compound & symmetry & case & experiment & theory & result \\
\hline
Li3ZrV2Se6 & C2/m & - & - & DFT-HSE06 & theoretical band gap 1.14 eV \\
MgNi2Si2 & I4/mmm & - & - & DFT-r2SCAN & mean interband ε2 from 800 to 2500 nm 39 \\
Mo3AuN (molybdenum gold nitride) & No. 221 & - & - & DFT-r2SCAN & mean Bader basin volume (Mo) 13.7 Å³; mean Bader basin volume (Au) 20.2 Å³; mean Bader basin volume (N) 8.1 Å³ \\
Bi7Ti4TaO21 & C2 & - & - & DFT-r2SCAN & electrons per atom (filled shells, Ta 5d) 2.3; band centre from the valence band top (filled shells, Ta 5d) -3.93 eV; electrons per atom (filled shells, O 2p) 4.9; band centre from the valence band top (filled shells, O 2p) -2.54 eV \\
cubic NiLaO3 & - & - & - & r2SCAN+U & permittivity at 633 nm (ε1) 1.6; permittivity at 633 nm (ε2) 2.5 \\
intermetallic Y5PdAu4 & No. 123 & - & - & DFT-r2SCAN & electrons per atom (filled shells, Y 4d) 2.1; band centre from the Fermi level (filled shells, Y 4d) -2.55 eV; electrons per atom (filled shells, Pd 4d) 9.3; band centre from the Fermi level (filled shells, Pd 4d) -3.27 eV; electrons per atom (filled shells, Au 5d) 9.6; band centre from the Fermi level (filled shells, Au 5d) -5.07 eV \\
SnTeSe4 & C2/m & 119Sn Mössbauer spectrum & - & r2SCAN+rVV10 & isomer shift against CaSnO3 or SnO2 (Sn) 1.42 mm/s; quadrupole splitting (Sn) -0.04 mm/s; field gradient Vzz (Sn) 0.40 ×10²¹ V/m²; field gradient's asymmetry (Sn) 0.74 \\
hilgardite-type Ba2B5O9Cl & - & - & optical gap 6.56 eV (powder, 300 K, UV-vis-NIR diffuse reflectance) & DFT-r2SCAN & theoretical least direct gap 5.88 eV \\